Simulation summary

According to r2SCAN meta-GGA, monoclinic Cu2UO2(PO4)2 (C2/m) has a cell volume per atom of 13.1 Å3/atom. According to r2SCAN meta-GGA, LiPF6 (P42nm) has an enthalpy of formation of -2.95 eV/atom. As measured, LiPF6 (R-3) has a formation enthalpy of -2296 kJ/mol (298.15 K). According to r2SCAN+rVV10, tetragonal Ni2GeSe4 (P-4m2) has an enthalpy of formation of -0.25 eV/atom. At the r2SCAN meta-GGA level, tetragonal Mn2Fe2Ir4B (P4/mmm) shows a cell volume per atom of 13.1 Å3/atom.